| Formula | Space group | measured | Functional | Shear modulus G [GPa] | Young's modulus E [GPa] |
|---|---|---|---|---|---|
| Dy5S7 | C2/m | - | r2SCAN meta-GGA | 43 | 109 |
| CaBeF4 | I41/a | - | r2SCAN meta-GGA | 45.8 | 118 |
| Yb2InSn2 | Cmmm | - | r2SCAN meta-GGA | 30 | 75 |
| ScF3 | Pnma | - | r2SCAN meta-GGA | 55.9 | 140 |
| Ba2OI2 | Ibam | - | r2SCAN+rVV10 | 11 | 28 |
| Ca3PN | Pm-3m | - | r2SCAN meta-GGA | 58 | 136 |
| BaIrSi | P213 | - | r2SCAN meta-GGA | 19 | 54 |
| Gd3B2N3 | Cmmm | - | r2SCAN meta-GGA | 117.8 | 286 |
| ScCuCd | P-62m | - | DFT (PBEsol) | 31 | 84 |
| K4Ti3O6F4 | Fmm2 | - | r2SCAN+rVV10 | 38.3 | 98.8 |
| LuFe2B2 | I4/mmm | - | r2SCAN meta-GGA | 99.8 | 256 |
| MgTiN2 | R-3m | - | r2SCAN meta-GGA | 170.1 | 405 |
| BaCeN2 | P63/mmc | - | r2SCAN meta-GGA | 43.6 | 116 |
| SrAlSi3 | I4mm | - | r2SCAN meta-GGA | 26 | 70 |
| MgVFe4Si2 | P4/mmm | - | r2SCAN meta-GGA | 141 | 351 |
| Sm2CoAlO6 | P21/c | - | r2SCAN+U | 116 | 293 |
| MoAlB MAB phase | Cmcm | shear modulus = 151.2 GPa (layered orthorhombic MoAlB, ceramic, 300 K, resonant ultrasound spectroscopy), Young's modulus = 372.9 GPa (layered orthorhombic MoAlB, ceramic, 300 K, resonant ultrasound spectroscopy) | r2SCAN meta-GGA | 154 | 377 |
| K2NiF5 | P4/mmm | - | r2SCAN+U | 16 | 41 |
| cubic CdO2 | Pa-3 | - | r2SCAN meta-GGA | 39 | 107 |
| Li2Si2O5 | Ccc2 | Young's modulus = 122 GPa (polycrystal, 295 K, ultrasonic resonance); Li2Si2O5 (amorphous): shear modulus = 30 GPa | r2SCAN meta-GGA | 53 | 130 |
| Ni4BeB4 | Immm | - | r2SCAN meta-GGA | 115 | 297 |
| Na2HfO3 | C2/m | - | r2SCAN meta-GGA | 62 | 153 |
| Zn(OH)Br | P212121 | - | r2SCAN+rVV10 | 7.1 | 18.7 |
| ZrTiN2 | R-3m | - | r2SCAN meta-GGA | 166.7 | 415 |